DFT results

| compound | symmetry | theory | a-axis lattice constant [Å] | b-axis lattice constant [Å] | length of lattice vector c [Å] | density ρ [g/cm3] | average nearest-neighbor distance [Å] | β angle of the conventional unit cell [deg] | lab value |
|---|---|---|---|---|---|---|---|---|---|
| alpha-sodium metavanadate | C2/c, no. 15 | GGA-PBE | 10.83 | 9.789 | 5.972 | 2.727 | 1.832 | 110.2 | a = 10.543, b = 9.458, c = 5.876 Å (powder XRD, on the paper's own axes), density 2.91 g/cm³ (α, monoclinic, single crystal, calculated from measured cell, X-ray density) |